Computed values

| Compound | Symmetry | System | Theory | Volume [Å^3/atom] | experiment |
|---|---|---|---|---|---|
| HfNbC₂ | P4/mmm | +0.8% biaxial strain in the (100) plane | PET-MAD-S 1.6 (machine-learned potential) | 11.9 | - |
| Ni2Si | P-62m | at 5 GPa | PET-MAD-S 1.6 (machine-learned potential) | 10.4 | Ni2Si (P63/mmc) at ambient pressure: volume 10.51 Å³/atom (diffraction) |
| PdAu₃ | C2/m | +2.4% biaxial strain in the (100) plane | SevenNet-l3i5 (machine-learned potential) | 17.7 | - |
| Nb4N | Pm-3m | - | PBEsol | 15.3 | - |
| ilmenite-type MgGeO₃ | - | - | LDA | 9.5 | volume 9.67 Å³/atom (diffraction) |
| IrCo₂ | P3̄m1 | -0.8% biaxial strain in the (0001) plane | PBEsol | 11.8 | - |
| wurtzite CdSe | P6₃mc | - | PBE+D3(BJ) | 28.9 | volume 28.05 Å³/atom (diffraction) |
| Ge₃Hf₃N₈ | Pm | - | r²SCAN | 14.3 | - |
| NiZnS2 | C2/m | - | PET-OMat-S (machine-learned potential) | 16.7 | - |
| Ag₄FCl₃ | P4/mmm | -0.5% biaxial strain in the (110) plane | GFN1-xTB (tight binding) | 20.1 | - |
| In₃Na₅O₄ | P2 | - | r²SCAN | 18.6 | - |
| rock salt LiF | - | - | r²SCAN | 7.9 | volume 8.17 Å³/atom (diffraction) |
| Ga2SeS | P-6m2 | - | PBE+D3(BJ) | 22.9 | - |
| MoReS₄ | P6̄m2 | - | rev-vdW-DF2 | 17.6 | - |
| Y₃ScO₆ | R3̄ | - | r²SCAN | 14.1 | - |
| AlSb | F4̄3m | - | PET-OMat-S+D3(BJ) (machine-learned potential) | 29.1 | volume 28.86 Å³/atom (diffraction) |